Crystal, Symmetry, System, Functional, Remark, Result, experiment
Hf5Co4Zn, P4/mmm, -, GGA-PBEsol, -, lattice parameter a 3.141 Å; c lattice constant 15.77 Å; mass per unit volume 12.74 g/cm^3; average nearest-neighbor distance 2.710 Å; shortest nearest-neighbor distance 2.689 Å, -
CrPt5P, P4/mmm, -, r²SCAN, -, lattice parameter a 3.902 Å; c lattice constant 6.931 Å, -
LiWF6, Fm-3m, -, r²SCAN, -, lattice parameter a 7.784 Å, -
Rh5Si3, Pbam, -, r²SCAN, -, lattice parameter a 5.354 Å; b-axis length 10.24 Å; c lattice constant 3.866 Å; mass per unit volume 9.379 g/cm^3; average nearest-neighbor distance 2.366 Å; shortest nearest-neighbor distance 2.339 Å, "a = 5.32, b = 10.13, c = 3.9 Å (X-ray diffraction, on the paper's own axes), density 9.562 g/cm³ (X-ray)"
Ga2PbBr6, R3, "Ge substituting for Ga (site 1 of 2), 1 in 8", r²SCAN+D3(BJ), -, lattice parameter a 6.934 Å; c lattice constant 21.79 Å; average nearest-neighbor distance at the 4-coordinate dopant site 2.518 Å; relative change in volume per atom 0.374 %, -
TaMoN, P4/nmm, "Ag_Mo, x_Ag = 25%", r²SCAN, -, lattice parameter a 3.034 Å; c lattice constant 8.160 Å; mean shortest interatomic distance from the doping site 2.490 Å; relative change in volume per atom 1.514 %, -
BaTeI, C2/m, "S_I, 1 out of 10", r²SCAN, -, lattice parameter a 8.235 Å; b-axis length 16.42 Å; c lattice constant 4.854 Å; average nearest-neighbor distance at the 4-coordinate dopant site 3.046 Å; relative change in volume per atom -1.271 %, -
wolframite-type GaTaO4, -, "Ni_Ga, x_Ni = 12.5%", r²SCAN, -, lattice parameter a 4.589 Å; b-axis length 5.575 Å; c lattice constant 4.973 Å; average nearest-neighbor distance at the 6-coordinate dopant site 1.996 Å; relative change in volume per atom 0.021 %, -
L12 VPd3, -, "Pb_V, 1 out of 8", GGA-PBEsol, not the ground state, lattice parameter a 3.863 Å; average nearest-neighbor distance at the 12-coordinate dopant site 2.820 Å; relative change in volume per atom 2.034 %, -
Ca2YCu4Ge4, C2/m, "La_Ca, 1 out of 6", r²SCAN, -, lattice parameter a 7.913 Å; b-axis length 13.98 Å; c lattice constant 4.254 Å; average nearest-neighbor distance at the 12-coordinate dopant site 3.089 Å; relative change in volume per atom 1.447 %, -
PdAu3Ag5Sn3, P3m1, -, r²SCAN, -, lattice parameter a 3.106 Å; c lattice constant 27.60 Å, -
Ba2Nb5O9, P4/mmm, -, r²SCAN, -, lattice parameter a 4.179 Å; c lattice constant 12.24 Å, "a = 4.172, c = 12.24 Å (X-ray diffraction)"
In5AlP4Sb2, Pm, -, r²SCAN, -, lattice parameter a 7.417 Å; b-axis length 4.285 Å; c lattice constant 10.48 Å; mass per unit volume 4.827 g/cm^3; average nearest-neighbor distance 2.543 Å; β angle of the conventional unit cell 90.03 °, -
γ-Ti3O5, -, "Cd_Ti (site 1 of 2), 1 out of 12", r²SCAN, -, lattice parameter a 10.09 Å; b-axis length 5.131 Å; c lattice constant 7.188 Å; average nearest-neighbor distance at the 6-coordinate dopant site 2.238 Å; relative change in volume per atom 2.416 %, -
TaW3S2Se6, P3m1, "Bi_S (site 2 of 2), 1 out of 6", r²SCAN+D3(BJ), -, lattice parameter a 3.316 Å; c lattice constant 25.98 Å; average nearest-neighbor distance at the 3-coordinate dopant site 2.878 Å; relative change in volume per atom 1.933 %, -
PdAuAl4, P4/mmm, -, r²SCAN, -, lattice parameter a 4.189 Å; c lattice constant 6.029 Å; mass per unit volume 6.455 g/cm^3; average nearest-neighbor distance 2.560 Å; shortest nearest-neighbor distance 2.549 Å, -
Cu3PS4, Pmn21, "Si substituting for S (site 2 of 3), 1 in 16", r²SCAN, -, lattice parameter a 7.103 Å; b-axis length 6.361 Å; c lattice constant 6.102 Å; average nearest-neighbor distance at the 4-coordinate dopant site 2.264 Å; relative change in volume per atom 0.525 %, -
Te3Se8IO3, P1, far pair, GGA-PBEsol, -, lattice parameter a 7.838 Å; b-axis length 10.28 Å; c lattice constant 10.01 Å; d_min(I–I) 4.589 Å, -
LaGaSe2, C2, -, r²SCAN, -, lattice parameter a 6.006 Å; b-axis length 6.002 Å; c lattice constant 11.44 Å, -
In2Al4AsSb5, P1, -, r²SCAN, -, lattice parameter a 4.381 Å; b-axis length 7.233 Å; c lattice constant 11.59 Å, -
TaNbO5, C2/m, "W substituting for Nb, 1 in 4", r²SCAN, -, lattice parameter a 13.60 Å; b-axis length 7.710 Å; c lattice constant 3.829 Å; average nearest-neighbor distance at the 6-coordinate dopant site 1.946 Å; relative change in volume per atom -0.503 %, -
InAlTe3, R3m, -, r²SCAN+D3(BJ), -, lattice parameter a 4.123 Å; c lattice constant 29.58 Å; mass per unit volume 6.001 g/cm^3; average nearest-neighbor distance 2.821 Å; mean interlayer distance 9.859 Å, -
Mg4VN4, P-43m, "C substituting for N, 6.25% C", GGA-PBEsol, -, lattice parameter a 4.782 Å; average nearest-neighbor distance at the 5-coordinate dopant site 2.171 Å; relative change in volume per atom 0.332 %, -
tetragonal rutile SnO2, -, "Se_Sn, 1 out of 8", HSE, -, lattice parameter a 4.766 Å; c lattice constant 3.187 Å; average nearest-neighbor distance at the 6-coordinate dopant site 2.052 Å; relative change in volume per atom 0.407 %, -